Sn<sub>2</sub>CoO<sub>2</sub>F<sub>3</sub> (Pc, No. 7); r2SCAN+U+rVV10; maximum local magnetic moment 2.61 μB; net magnetization 0.00 T; min(E<sub>non</sub>-FM) − E<sub>FM</sub> -7 meV per magnetic atom
Mo<sub>2</sub>SnO<sub>6</sub> (P4<sub>2</sub>/mnm, No. 136); r2SCAN+U+rVV10; maximum local magnetic moment 1.16 μB; net magnetization 0.44 T; min(E<sub>non</sub>-FM) − E<sub>FM</sub> 2 meV per magnetic atom
RuHfZnO<sub>6</sub> (P321, No. 150); r2SCAN+rVV10; maximum local magnetic moment 1.23 μB; net magnetization 0.23 T; abs((N_↑ − N_↓)/(N_↑ + N_↓)) at E<sub>F</sub> 100 %; min(E<sub>non</sub>-FM) − E<sub>FM</sub> 12 meV per magnetic atom
AgCsF<sub>3</sub> (I4/mcm, No. 140); r²SCAN; maximum local magnetic moment 0.42 μB; net magnetization 0.00 T; min(E<sub>non</sub>-FM) − E<sub>FM</sub> -26 meV per magnetic atom
MnIr (I41/amd); r²SCAN; maximum local magnetic moment 3.48 μB; net magnetization 0.00 T; abs((N_↑ − N_↓)/(N_↑ + N_↓)) at E<sub>F</sub> 0.00 %; min(E<sub>non</sub>-FM) − E<sub>FM</sub> -273 meV per magnetic atom
FeCsO<sub>2</sub> (Pnma, No. 62); r2SCAN+U; maximum local magnetic moment 3.66 μB; net magnetization 0.00 T; min(E<sub>non</sub>-FM) − E<sub>FM</sub> -357 meV per magnetic atom [experiment: FeCsO2 (Pbca): ordered moment 3.9 μB (for Fe, neutron powder diffraction)]
V2GeAs (P21/m); r²SCAN; maximum local magnetic moment 1.69 μB; net magnetization 0.00 T; abs((N_↑ − N_↓)/(N_↑ + N_↓)) at E<sub>F</sub> 0.00 %
Ba<sub>2</sub>LuO<sub>5</sub> (P2<sub>1</sub>/c, No. 14); HSE06; maximum local magnetic moment 0.32 μB; net magnetization 0.00 T; min(E<sub>non</sub>-FM) − E<sub>FM</sub> -2 meV per magnetic atom
Fe<sub>4</sub>Y<sub>3</sub>Ge<sub>2</sub>Si<sub>4</sub> (Cmmm, No. 65); r²SCAN (remark: the magnetic order is undecided); maximum local magnetic moment 2.09 μB; net magnetization 0.00 T; abs((N_↑ − N_↓)/(N_↑ + N_↓)) at E<sub>F</sub> 0.00 %; min(E<sub>non</sub>-FM) − E<sub>FM</sub> -1 meV per magnetic atom
Be<sub>5</sub>Mn<sub>3</sub>Nb<sub>4</sub> (P-6m2, No. 187); r²SCAN (remark: the magnetic order is undecided); maximum local magnetic moment 2.09 μB; net magnetization 0.00 T; abs((N_↑ − N_↓)/(N_↑ + N_↓)) at E<sub>F</sub> 0.00 %; min(E<sub>non</sub>-FM) − E<sub>FM</sub> -90.9 meV per magnetic atom
V<sub>2</sub>S<sub>3</sub> (C2/c, No. 15); r²SCAN; maximum local magnetic moment 1.78 μB; net magnetization 0.54 T; abs((N_↑ − N_↓)/(N_↑ + N_↓)) at E<sub>F</sub> 100 %; min(E<sub>non</sub>-FM) − E<sub>FM</sub> 38 meV per magnetic atom
BiAg<sub>2</sub>GeO<sub>5</sub> (Pbca, No. 61); r2SCAN+rVV10; maximum local magnetic moment 0.41 μB; net magnetization 0.00 T; min(E<sub>non</sub>-FM) − E<sub>FM</sub> -4 meV per magnetic atom
CuF<sub>2</sub>·2H<sub>2</sub>O (Pna2<sub>1</sub>, No. 33); r²SCAN; maximum local magnetic moment 0.74 μB; net magnetization 0.00 T; min(E<sub>non</sub>-FM) − E<sub>FM</sub> -15 meV per magnetic atom [experiment: CuF2(H2O)2 (C2/m): ordered moment 0.8 μB (for Cu, neutron diffraction)]
TlCuFe2Se4 (P31); HSEsol; maximum local magnetic moment 3.65 μB; net magnetization 0.00 T; min(E<sub>non</sub>-FM) − E<sub>FM</sub> -318 meV per magnetic atom
WTi<sub>2</sub>CoN<sub>5</sub> (C2/m, No. 12); r²SCAN; maximum local magnetic moment 1.90 μB; net magnetization 0.00 T; abs((N_↑ − N_↓)/(N_↑ + N_↓)) at E<sub>F</sub> 0.00 %; min(E<sub>non</sub>-FM) − E<sub>FM</sub> -21 meV per magnetic atom
Sn<sub>2</sub>Sr<sub>5</sub>Ge (I4/m, No. 87); r²SCAN; maximum local magnetic moment 0.20 μB; net magnetization 0.04 T; abs((N_↑ − N_↓)/(N_↑ + N_↓)) at E<sub>F</sub> 75 %; min(E<sub>non</sub>-FM) − E<sub>FM</sub> 16 meV per magnetic atom